First-principles data

Sr2NbN3 in C2/c
functional: optB88-vdW
remark: doubtful: it includes the strain energy of another functional's geometry
energy of formation: -1.6 eV per atom

La6GeSe5 in C2/m
functional: r2SCAN+SOC
remark: doubtful: it includes the strain energy of another functional's geometry
energy of formation: -2.1 eV per atom

ScPd in Cmcm
functional: DFT-HSE06
remark: doubtful: it includes the strain energy of another functional's geometry
energy of formation: -1.0 eV per atom
experimental value: ScPd (Pm-3m): formation enthalpy -178 kJ/mol (give or take 0.023, by direct synthesis calorimetry)

ordered Sn0.5Ge0.5S0.5Se0.5 in P21/m
functional: r2SCAN+rVV10
energy of formation: -0.4 eV per atom

YAg8 in I4/mmm
functional: DFT-PBEsol
energy of formation: -0.1 eV per atom

ordered Hf0.5Ti3.5AlN3 in P3m1
functional: DFT-HSE06
energy of formation: -1.5 eV per atom

KPtO6I in P312
functional: r2SCAN+D3(BJ)-ATM
energy of formation: -0.8 eV per atom

TaMoWReSe8 in Pmm2
functional: HSE06+D3(BJ)
energy of formation: -0.6 eV per atom